| Compound | Symmetry | Method | Remark | Result | measured |
|---|---|---|---|---|---|
| triclinic Fe2GeO5 | P-1, #2 | DFT (r2SCAN) | - | highest magnetic moment on any atom 3.89 μ_B; magnetization 0.00 T; energetic preference for ferromagnetism over the lowest-lying alternative ordering -80 meV per magnetic atom | - |
| tetragonal MnRb3O4 | I-42m, #121 | DFT-PBE | - | highest magnetic moment on any atom 1.39 μ_B; magnetization 0.00 T; energetic preference for ferromagnetism over the lowest-lying alternative ordering -2 meV per magnetic atom | - |
| triclinic NiCuNa2O4 | P-1, #2 | r2SCAN+U | - | highest magnetic moment on any atom 1.00 μ_B; magnetization 0.00 T; energetic preference for ferromagnetism over the lowest-lying alternative ordering -1 meV per magnetic atom | - |
| tetragonal Co2MgY2 | P4/mbm, #127 | DFT (r2SCAN) | - | highest magnetic moment on any atom 1.51 μ_B; magnetization 0.00 T; Fermi-level spin polarization magnitude 0.0 %; energetic preference for ferromagnetism over the lowest-lying alternative ordering -12.6 meV per magnetic atom | - |
| trigonal Gd2NH3 | P-3m1, #164 | DFT (r2SCAN) | - | highest magnetic moment on any atom 6.82 μ_B; magnetization 2.49 T; Fermi-level spin polarization magnitude 100 %; energetic preference for ferromagnetism over the lowest-lying alternative ordering 1 meV per magnetic atom | - |
| monoclinic Fe4NiMgO8 | C2/m, #12 | r2SCAN+U | - | highest magnetic moment on any atom 3.95 μ_B; magnetization 0.16 T; energetic preference for ferromagnetism over the lowest-lying alternative ordering -208 meV per magnetic atom | Fe4NiMgO8 (alloy, Fd-3m): saturation moment per atom 0.2132 μB (nanostructure, 5 K, SQUID saturation magnetization) |
| orthorhombic TiKF3 | Pnma, #62 | r2SCAN+U | - | highest magnetic moment on any atom 1.40 μ_B; magnetization 0.00 T; energetic preference for ferromagnetism over the lowest-lying alternative ordering -8 meV per magnetic atom | - |
| monoclinic EuSr3O4 | C2/m, #12 | DFT (r2SCAN) | - | highest magnetic moment on any atom 6.66 μ_B; magnetization 0.60 T; Fermi-level spin polarization magnitude 88 %; energetic preference for ferromagnetism over the lowest-lying alternative ordering 3 meV per magnetic atom | - |
| tetragonal MnCs2F5 | P4/mmm, #123 | DFT (r2SCAN) | - | highest magnetic moment on any atom 3.23 μ_B; magnetization 0.00 T; energetic preference for ferromagnetism over the lowest-lying alternative ordering -51 meV per magnetic atom | - |
| cubic CrRb3F6 | Fm-3m, #225 | r2SCAN+U+rVV10 | the magnetic order is undecided | highest magnetic moment on any atom 2.40 μ_B; magnetization 0.19 T; energetic preference for ferromagnetism over the lowest-lying alternative ordering 0.0 meV per magnetic atom | - |
| Co3(C2O4)(SeO3)2 | C2/m | r2SCAN+U | - | highest magnetic moment on any atom 2.62 μ_B; magnetization 0.00 T; energetic preference for ferromagnetism over the lowest-lying alternative ordering -11 meV per magnetic atom | - |
| monoclinic FeCuLaSrO5 | P2/m, #10 | r2SCAN+U | - | highest magnetic moment on any atom 3.75 μ_B; magnetization 0.00 T; energetic preference for ferromagnetism over the lowest-lying alternative ordering -116 meV per magnetic atom | - |
| Ti2CuC | P63/mmc | DFT (r2SCAN) | - | highest magnetic moment on any atom 0.09 μ_B; magnetization 0.11 T; Fermi-level spin polarization magnitude 27 %; energetic preference for ferromagnetism over the lowest-lying alternative ordering 2 meV per magnetic atom | - |
| tetragonal MnLaPN | P4/nmm, #129 | DFT (r2SCAN) | - | highest magnetic moment on any atom 1.91 μ_B; magnetization 0.37 T; Fermi-level spin polarization magnitude 31 %; energetic preference for ferromagnetism over the lowest-lying alternative ordering 4 meV per magnetic atom | - |
| orthorhombic IrFeSr4O8 | Cmmm, #65 | DFT (r2SCAN) | the magnetic order is undecided | highest magnetic moment on any atom 3.83 μ_B; magnetization 0.42 T; Fermi-level spin polarization magnitude 98 %; energetic preference for ferromagnetism over the lowest-lying alternative ordering 2 meV per magnetic atom | - |
| tetragonal TlMnLa | P4/nmm, #129 | DFT (r2SCAN) | - | highest magnetic moment on any atom 4.27 μ_B; magnetization 0.00 T; Fermi-level spin polarization magnitude 0.0 %; energetic preference for ferromagnetism over the lowest-lying alternative ordering -135 meV per magnetic atom | - |